First-principles data

| Formula | Symmetry | Method | Result | observed |
|---|---|---|---|---|
| As4CaMgSi2 | I-4 | r2SCAN meta-GGA | V/N 24.0 A^3/atom | - |
| Te3TiZr2 | P63/mmc | r2SCAN meta-GGA | largest atomic magnetic moment 1.33 Bohr magnetons; magnetisation μ_0M 0.00 T; absolute value of the spin polarization at E_F 0.0 %; energy of the lowest non-ferromagnetic order relative to the ferromagnetic state -144.6 meV per magnetic atom | - |
| RbPbF3 (rubidium lead fluoride) | Cmcm | HSE06 hybrid DFT | calculated lowest direct bandgap 5.19 eV | - |
| YNbCo4Sn2 | P4/mmm | r2SCAN meta-GGA | calculated bandgap 0.00 eV | - |
| Fe2CoGe | P4/nmm | r2SCAN meta-GGA | magnetic moment per atom 1.53 μB/atom | Fe2CoGe (F-43m): saturation moment per atom = 1.35 μB (polycrystal, 5 K, SQUID magnetometry at 5 T) |
| Li2CuO2 (lithium cuprate) | C2/m | r2SCAN meta-GGA | dominant hopping parameter t for the frontier d bands 0.113 eV; energy spread of the frontier d-orbital levels 0.00 eV; bandwidth W of the frontier d band 1.07 eV; dimension of the network formed by the dominant hoppings t_ij 1 | - |
| Na2Pb2S3 | R-3m | r²SCAN+rVV10 | density ρ 5.12 g/cm^3; cohesive energy per atom 3.25 eV atom⁻¹; electronic DOS g(E_F) 0.574 per eV per atom | - |
| CoF3Tl | P4/mmm | r²SCAN+rVV10 | formation energy from the elements -2.13 eV atom⁻¹ | - |
| Cl3La2N | Ibam | r²SCAN+rVV10 | formation energy from the elements -2.62 eV atom⁻¹ | - |
| Ba2ClCuO2 | R-3m | r2SCAN meta-GGA | ion-clamped dielectric constant (r²SCAN) 3.53 | - |
| BiBrLu2O4 | P4mm | r²SCANh | V/N 16.7 A^3/atom | - |
| As2In2Sr | P63/mmc | DFT (PBE) | V/N 29.3 A^3/atom | - |
| Br6Hg3Te | P1 | HSE06 hybrid DFT | calculated lowest direct bandgap 1.92 eV | - |
| Lu2PbPd2 | P4/mbm | r2SCAN meta-GGA | density ρ 12.02 g/cm^3; decomposition energy (negative if stable) -41 meV/atom; cohesive energy per atom 4.80 eV atom⁻¹; electronic DOS g(E_F) 0.52 per eV per atom | - |
| Mg3N2 (magnesium nitride) | P-3m1 | r²SCANh | V/N 11.3 A^3/atom | - |
| ScCrO3 | Pnma | r²SCAN+rVV10 | largest atomic magnetic moment 2.31 Bohr magnetons; magnetisation μ_0M 0.00 T; energy of the lowest non-ferromagnetic order relative to the ferromagnetic state -23.3 meV per magnetic atom | ordered moment = 2.7 μB (for Cr, at 1.5 K, by neutron diffraction, on a powder) |
| Li9Fe5F20 | C2 | r²SCAN+U | V/N 11.0 A^3/atom | - |
| KNa2Au3As2 | R-3m | r2SCAN meta-GGA | density ρ 7.14 g/cm^3; decomposition energy (negative if stable) -10 meV/atom; cohesive energy per atom 2.90 eV atom⁻¹ | - |
| BaFe2Se2Te | Pm | r2SCAN meta-GGA | formation energy from the elements -1.00 eV atom⁻¹ | - |
| (H3O)HS2O3Cl4 | P21 | r²SCAN+D4 | magnetic moment per atom 0.00 μB/atom | - |
| Ag3Au2InSe4 | P21 | r²SCAN+rVV10 | density ρ 8.17 g/cm^3; cohesive energy per atom 3.25 eV atom⁻¹ | - |
| KAlSeS | Pna21 | DFT (PBE) | density ρ 2.61 g/cm^3; decomposition energy (negative if stable) 29 meV/atom; cohesive energy per atom 3.67 eV atom⁻¹ | - |
| ordered LiSr0.5Ca0.5N | P-4m2 | HSE06 hybrid DFT | calculated bandgap 1.69 eV | - |
| K2NaAlP2 | Ibam | G₀W₀@r²SCAN | calculated direct–fundamental quasiparticle gap difference (G₀W₀, electron–hole interaction neglected) 0.30 eV | - |
| TlAlCrF7 | P-1 | HSE06 hybrid DFT | calculated bandgap 4.64 eV | - |
| Au6Ba5P6 | P-31m | r2SCAN meta-GGA | V/N 26.8 A^3/atom | - |
| CoO(OH) | P3m1 | r²SCAN+rVV10 | formation energy from the elements -1.24 eV atom⁻¹ | - |
| Cl4OsSc4 | C2/c | r2SCAN meta-GGA | magnetic moment per atom 0.00 μB/atom | - |
| HfLuO6Sb | P2 | r²SCANh | calculated lowest direct bandgap 4.64 eV; calculated band gap in the presence of spin-orbit coupling 4.61 eV; density ρ 9.08 g/cm^3; decomposition energy (negative if stable) 37 meV/atom | - |
| K2Cu(CO3)2 | Fdd2 | r2SCAN meta-GGA | magnetic moment per atom 0.09 μB/atom | - |
| BaAuIn | P-62m | DFT (PBE) | formation energy from the elements -0.62 eV atom⁻¹ | - |
| BaCu2O2 | I41/amd | r2SCAN meta-GGA | density ρ 5.98 g/cm^3; cohesive energy per atom 4.60 eV atom⁻¹ | - |